crystal, symmetry, system, theory, remark, result, measured
beta-NiMn, -, uniaxial strain ε = +2% along [001], PET-OMat-S (machine-learned potential), -, volume per atom 12.4 A^3/atom, unstrained NiMn (Pm-3m): volume 13.23 Å³/atom (diffraction)
hexagonal Co4RuNi, "P-6m2, hexagonal", -, DFT-LDA, -, magnetic moment 1.00 Bohr magnetons per atom, -
tetragonal FePd8, "I4/mmm, tetragonal", -, SevenNet-0 (machine-learned potential), -, volume per atom 15.2 A^3/atom, -
CsCuSe, P63/mmc, -, PET-OMAD-S (machine-learned potential), -, "C44 21.71 GPa; VRH Poisson's ratio 0.229; polycrystalline longitudinal sound velocity 3.654 km/s; speed of sound (shear waves, polycrystal) 2.166 km/s; Debye temperature from elastic constants 237.5 K", -
rhombohedral InB4N3P2, "R3m, rhombohedral", -, PET-MAD-S 1.6 (machine-learned potential), without LO-TO splitting, highest optical phonon frequency at Γ 1137 cm⁻¹, -
orthorhombic RuIr2Co, "Pmmm, orthorhombic", moments aligned ↑↑↓, r2SCAN meta-GGA, -, magnetic moment 0.12 Bohr magnetons per atom, -
CO2-III, "Cmce, orthorhombic", "ε_biax = +2.25% in the (010) plane, all other strains zero", HSE06+D3, -, calculated band gap 8.32 eV, -
trigonal LaMnSbO6, "P312, trigonal", +1% (0001) biaxial strain, GGA-PBEsol, -, strain along the (0001) plane normal -1.110 %, -